Calculated properties

Pt3Ag (space group Pm-3m) by EAM (force field) => bulk modulus 258 GPa
WAlN2 (space group P3m1), -1.2% biaxial strain in the (0001) plane by PW91 => electronic density of states near the Fermi level (within about 0.2 eV) 0.658 states/eV per atom, mean magnitude of the group velocity on the Fermi surface 2.427 10⁵ m/s
Ni2Zn3Ge (space group Fd-3m) by GGA-PBE => unit-cell edge length a 10.89 Å [measured: a = 10.881 Å (Ni2SiZn3 type, X-ray diffraction)]
Sr$_3$ZrSn$_2$O$_9$ (space group No. 164) by SevenNet-0 (machine-learned potential) => softest optical mode frequency at q = 0 (negative if unstable) -130.7 1/cm
ReMo3S8 (space group #187) by PBE+D3(BJ) => mean atomic volume 17 A^3/atom
YAu$_2$ (space group No. 139) by GGA-PBEsol (remark: without LO-TO splitting) => top zone-centre optical mode 173 1/cm
CrTiHfN$_3$ (space group No. 156) by GGA-PBE => mean atomic volume 10 A^3/atom
L12 Fe$_3$Pt by RPBE => electronic density of states near the Fermi level (within about 0.2 eV) 1.091 states/eV per atom, mean magnitude of the group velocity on the Fermi surface 2.910 10⁵ m/s, electron spin polarization in an energy window around E$_F$ -66.15 %, maximum local spin moment 2.748 μ_B [measured: ordered moment 2.7 μB (Cu3Au type, for Fe, 4.2 K, atomically ordered)]
ZrS$_2$, two-dimensional crystal by GFN1-xTB (tight binding) => calculated band gap 0.8 eV
ZrNbSi$_2$ (space group No. 47) by GGA-PBEsol => density 6.064 g cm⁻³, nearest-neighbor distance averaged over all atoms 2.657 Å, unit-cell edge length a 3.706 Å, b lattice parameter 3.808 Å, c lattice constant 4.663 Å, average distance from the Nb site to its 12 nearest neighbors 2.882 Å
Ge3Si (space group R-3m), +3% biaxial strain in the (0001) plane by GGA-PBEsol => unit-cell edge length a 4.084 Å, c lattice constant 38.37 Å, density 4.421 g cm⁻³, nearest-neighbor distance averaged over all atoms 2.433 Å, smallest first-neighbour distance of germanium 2.409 Å, maximum distance from Ge to its first-shell neighbors 2.487 Å
NbMoSe$_4$ (space group No. 8) by rev-vdW-DF2 => mean atomic volume 21 A^3/atom
MgZnAl$_4$O$_8$ (space group No. 8), (001) biaxial strain, ε = +1.5% by r²SCAN => electron band mass 0.38 m_0
B33 HfNi (space group No. 63) by PET-MAD-S 1.6 (machine-learned potential) => mean atomic volume 16 A^3/atom
1T-CrS$_2$, (0001) biaxial strain, ε = -0.8% by rev-vdW-DF2 => total magnetic moment per atom 0.7 μB/atom
ordered Zr$_{1.5}$Ti$_{1.5}$Hg (space group No. 155), (10$\bar{1}$0) biaxial strain, ε = +2% by rSCAN => electronic density of states near the Fermi level (within about 0.2 eV) 0.711 states/eV per atom
CsNiFeAs2 (space group I-4m2) by PET-OMat-S (machine-learned potential) (remark: without LO-TO splitting) => top zone-centre optical mode 285 1/cm
Na$_2$Bi$_2$O$_3$Se (space group No. 44) by GGA-PBE => density 5.695 g cm⁻³, nearest-neighbor distance averaged over all atoms 2.382 Å, unit-cell edge length a 4.740 Å, b lattice parameter 4.761 Å, c lattice constant 15.27 Å, average distance from the O site to its 6 nearest neighbors 2.502 Å
alpha-quartz SiO$_2$ (space group No. 154) by BKS (force field) => total-energy difference E − E_I$\bar{4}$m2 -289.5 meV atom⁻¹
TaNbV2O10 (space group P4) by GGA-PBE (remark: doubtful) => electron band mass 0.94 m_0
Ti3AlC2 (space group P63/mmc) by r²SCAN => electronic density of states near the Fermi level (within about 0.4 eV) 0.298 states/eV per atom, G$_{VRH}$ 138.7 GPa, E$_{Hill}$ 326.5 GPa, C$_{11}$ 379.2 GPa, C$_{12}$ 80.09 GPa, C$_{13}$ 70.88 GPa [measured: shear modulus 124 GPa, Young's modulus 306 GPa]
ordered GaP$_{0.5}$Sb$_{0.5}$ (space group No. 156), (0001) biaxial strain, ε = +2% by BLYP => electronic density of states near the Fermi level (within about 0.2 eV) 0.078 states/eV per atom, E$_{strain}$ 7.258 meV atom⁻¹, half-trace of the in-plane stress tensor (compression negative) 1.985 GPa
TiSSe (space group P-3m1) by LDA => electronic density of states near the Fermi level (within about 0.2 eV) 0.287 states/eV per atom
YHf$_2$Zr (space group No. 25), uniaxial strain ∥ [001]: +3.6% by r²SCAN (remark: without LO-TO splitting) => top zone-centre optical mode 163 1/cm
AsInS$_2$Te (space group No. 44), at the lattice parameters of ScInS$_2$Te by HSE06 => calculated lowest direct bandgap 1.061 eV
Fe6Ga2C (space group P4/mmm) by PET-OMat-S (machine-learned potential) => mean atomic volume 11 A^3/atom
chalcopyrite ZnGeP$_2$, uniaxial strain ∥ [001]: +1.5% by WC => electron band mass 0.35 m_0
Cd$_2$HgZnSe$_4$ (space group No. 8) by PET-OMat-S (machine-learned potential) => heat of formation -0.5 eV per atom
GeSi5C6 (space group P31m) by LDA => mean atomic volume 10 A^3/atom
cubic BaF2 (space group Fm-3m), +1.6% uniaxial strain along [111] by PBEsol0 => calculated lowest direct bandgap 9.327 eV [measured: unstrained BaF2 (Fm-3m): smallest direct gap 11.0 eV (far-UV reflectance)]
AlBNP (space group No. 156) by GGA-PBE => unit-cell edge length a 3.175 Å, c lattice constant 5.333 Å, density 2.953 g cm⁻³, nearest-neighbor distance averaged over all atoms 1.777 Å
zinc-blende TiC by GGA-PBE => mean atomic volume 13 A^3/atom [measured: TiC (Fm-3m): volume 10.13 Å³/atom (diffraction)]